L12 Cu3Ag (space group Pm-3m) was studied in DFT (r2SCAN), where its volume equals 12.9 A^3/atom.
tetragonal Cu4MnSe4 (space group No. 121) was studied in hybrid DFT (HSE06), where its calculated band gap Eg equals 0.00 eV.
trigonal ZnMnTeO6 (space group No. 163) was studied in r²SCAN+U, where its volume equals 10.7 A^3/atom.
Within hybrid DFT (HSE06), triclinic Al27As26N (space group No. 1) is found to have a volume of 22.3 A^3/atom.
trigonal Ba3Sr2Ta4O15 (space group No. 164) was studied in DFT (r2SCAN), where its volume equals 13.9 A^3/atom.
BiOS (space group Cmce) was studied in optB86b-vdW (remark: with spin-orbit coupling), where its formation energy ΔEcp relative to the most competing phases equals 75 meV per atom.
tetragonal MgSb2O6 (space group No. 136) was studied in hybrid DFT (HSE06), where its calculated minimum direct band gap equals 3.20 eV and its calculated Eg (with SOC) equals 3.21 eV. In experiments on MgSb2O6 (P42/mnm), the optical gap is 4.3 eV (powder, optical) and the band gap is 4.05 eV (powder, UV-vis diffuse reflectance).
Within hybrid DFT (HSE06), monoclinic YBi3S6 (space group No. 11) is found to have a calculated band gap Eg of 1.79 eV.
orthorhombic AgMgGaTe3 (space group No. 20) was studied in DFT (r2SCAN), where its volume equals 31.7 A^3/atom.
tetragonal Ag4SnTe5 (space group No. 87) was studied in r²SCAN+rVV10, where its density ρ equals 7.77 g/cm3, its formation energy ΔEcp relative to the most competing phases equals 37 meV per atom, its cohesive energy per atom equals 2.95 eV atom⁻¹ and its DOS(EF) equals 0.51 per eV per atom.
cubic CdCo16Ge7O32 (space group No. 215) was studied in r²SCAN+U, where its volume equals 10.5 A^3/atom.
orthorhombic Fe3Sb2O4Br4 (space group No. 64) was studied in hybrid DFT (HSE06), where its calculated minimum direct band gap equals 2.70 eV.
Within r²SCAN+rVV10, monoclinic Tl2Te3 (space group No. 15) is found to have an energy cost of the most favourable interchange of two atoms of different species of 0.92 eV.
cubic perovskite BaBiO3 was studied in r²SCAN+rVV10, where its shear modulus equals 66 GPa and its Young's modulus E equals 170 GPa.
Within DFT (r2SCAN), orthorhombic TaFeB3 (space group No. 63) is found to have a ΔEf of -0.53 eV atom⁻¹.
Within r²SCANh, triclinic Ca16HfGe15O48 (space group No. 2) is found to have a ΔEf of -2.55 eV atom⁻¹.
Within DFT (r2SCAN), hexagonal ScZrSn (space group No. 194) is found to have a Wulff-averaged surface energy of 1.31 J/m2, a Wulff area ratio A_{hkl}/A_total for the dominant form of 43 %, an equilibrium morphology flatness of 1, an elongation of the Wulff shape of 1.03, a sphericity of the Wulff shape of 0.94 and a 5 nm particle formation energy of -0.353 eV atom⁻¹.
BiIn2AsS6 (space group P21) was studied in r²SCAN+rVV10, where its magnetization M equals 0.00 μB per atom.
tetragonal Ag8MnAl7Te16 (space group No. 82) was studied in HSEsol, where its density ρ equals 5.47 g/cm3 and its formation energy ΔEcp relative to the most competing phases equals 20 meV per atom.
The (001) surface of ThW2Si2C (space group P4/mmm) (slab: large) was studied in DFT (r2SCAN), where its adsorption energy E_ads of H at the r2SCAN level equals -0.41 eV.
Within DFT (r2SCAN), trigonal Ir3Si2 (space group No. 164) is found to have a density ρ of 14.88 g/cm3, a formation energy ΔEcp relative to the most competing phases of -65 meV per atom and a DOS(EF) of 0.20 per eV per atom. Experiment gives Ir3Si2 (hexagonal, P63/mmc) a density of 15.22 g/cm³.
tetragonal SrAg7Au8F32 (space group No. 97) was studied in PBE0, where its volume equals 15.8 A^3/atom.
Within DFT (r2SCAN), SrLu2O4 (space group Cmcm) is found to have a ΔEf of -3.60 eV atom⁻¹.
Within DFT (r2SCAN), tetragonal Pd3Cd (space group No. 139) is found to have a K0 of 153 GPa.